Computed values

With DFT (PBE), we obtain for NbWTe4 in P-6m2 (-0.5% uniaxial strain parallel to [1-100]) a calculated band gap Eg of 0.00 eV. Calculations on anti-NiAs-type niobium(III) nitride with PET-MAD-S 1.6 (machine-learned potential) (remark: without LO-TO splitting) yield a highest phonon wavenumber at q = 0 (without LO–TO splitting) of 663 cm^-1. Calculations on AuInSn3 in Cc (+1% equibiaxial strain in (100), other strain components zero) with DFT (PBE) yield a ⟨dNN⟩ of 2.920 Å, a shortest Au nearest-neighbour distance of 2.905 Å and a d_max from Au to its first coordination shell of 2.974 Å. With SevenNet-0 (machine-learned potential), we obtain for MnAsTe3 in C2/m (remark: doubtful: it includes the strain energy of another functional's geometry) a formation energy from the elements of -0.09 eV per atom. Calculations on Y3ErNi4Sb4 in P-43m with MACE-MPA-0 (machine-learned potential) yield an atomic volume of 21.5 Å³ per atom. With SCAN, we obtain for tungsten(IV) selenide in R3m (constrained to the WS2 lattice) a calculated band gap Eg of 0.82 eV. In experiments on unstrained WSe2 (2H), the band gap is 1.2 eV (indirect, bulk, approximate). Calculations on ordered W0.5Mo0.5Se2 in P-6m2 with PET-OMAD-S+D3(BJ) (machine-learned potential) yield a lowest zone-center optical phonon frequency (negative if imaginary) of 31.69 cm^-1. Calculations on Fe8Co7Ni in P4/mmm (-1% biaxial strain in the (001) plane) with DFT (PBE) (remark: doubtful) yield a N(E) within ~0.4 eV of EF of 0.828 states/eV per atom and a near-EF spin polarization of -64.85 %. Calculations on B6PSb5 in P3m1 with DFT (LDA) yield a formation energy from the elements of 0.32 eV per atom. With DFT (PBEsol), we obtain for Ru2FePb in Fm-3m a ρ of 12.70 g/cc, a ⟨dNN⟩ of 2.703 Å, a length of lattice vector a of 6.243 Å and an average distance from the Pb site to its 8 nearest neighbors of 2.703 Å. Calculations on Na2FBr in Pmmn (-2.4% biaxial strain in the (100) plane) with PW91 yield a calculated band gap Eg of 3.54 eV. With DFT (PBE), we obtain for Fe2GaP in P21 an atomic volume of 11.9 Å³ per atom. With DFT (r2SCAN), we obtain for ZrNb2N3 in I4/mmm a formation energy from the elements of -1.44 eV per atom. Calculations on HfMn2 in P63/mmc with MACE-MPA-0 (machine-learned potential) yield a formation energy from the elements of -0.31 eV per atom. When it is measured, the formation enthalpy is -61 kJ/mol (give or take 0.021, by direct synthesis calorimetry). Calculations on ZrVS2Se2 in Pm (-1% uniaxial strain parallel to [001]) with PBE+D3(BJ) yield a d_max from Se to its first coordination shell of 2.669 Å and a strain averaged over the two transverse directions of 0.218 %. With PBE+D4, we obtain for aluminum(III) oxide in R3m an electron effective mass of 0.36 m_0.